Simulation summary

compound & symmetry & system & experiment & functional & cell volume per atom [Å³ per atom] \\
\hline
GaAl₃In₂N₆ & P3m1 & - & - & DFT (PBE) & 12.6 \\
Gd₂IrSi₃ & P6/mmm & - & - & PBE+U & 19.8 \\
γ-TiAl & P4/mmm & +2% strain applied along the [100] axis & - & DFT (PBEsol) & 15.9 \\
K₃NaCo₂F₈ & P-3m1 & - & - & PBE+U & 17.5 \\
Ta₃W₃N₄ & P4mm & +1% strain applied along the [110] axis & - & MACE-MPA-0 (machine-learned potential) & 11.7 \\
TiSi4C5 & P3m1 & - & - & PET-OMat-S (machine-learned potential) & 11.1 \\
GeSi2O6 & C2 & +2% biaxial strain in the (001) plane & - & rigid-ion Morse (force field) & 14.3 \\
SrGeCO & P3m1 & - & - & DFT (LDA) & 15.6 \\
Fe₂NiPdB₄ & Pm & - & - & MACE-MPA-0 (machine-learned potential) & 8.5 \\
FePt₂Co & Pmmm & - & - & DFT (PBEsol) & 13.2 \\
Cs₂AgYBr₆ & Fm-3m & - & - & DFT (PBE) & 35.7 \\
InGa₅Al₂P₈ & Cm & - & - & GFN1-xTB (tight binding) & 22.5 \\
wurtzite ZnS & P63mc & - & volume = 19.81 Å³/atom (diffraction) & DFT (LDA) & 18.5 \\
wurtzite InN & P6₃mc & - & volume = 15.39 Å³/atom (diffraction) & MS2 & 15.5 \\
In₂SbBi & R3m & (0001) biaxial strain, ε = +1.6% & - & DFT (LDA) & 35.4 \\
ScVAs3I3 & Pm & +1.2% biaxial strain in the (001) plane & - & PBE+D3(BJ) & 28.1 \\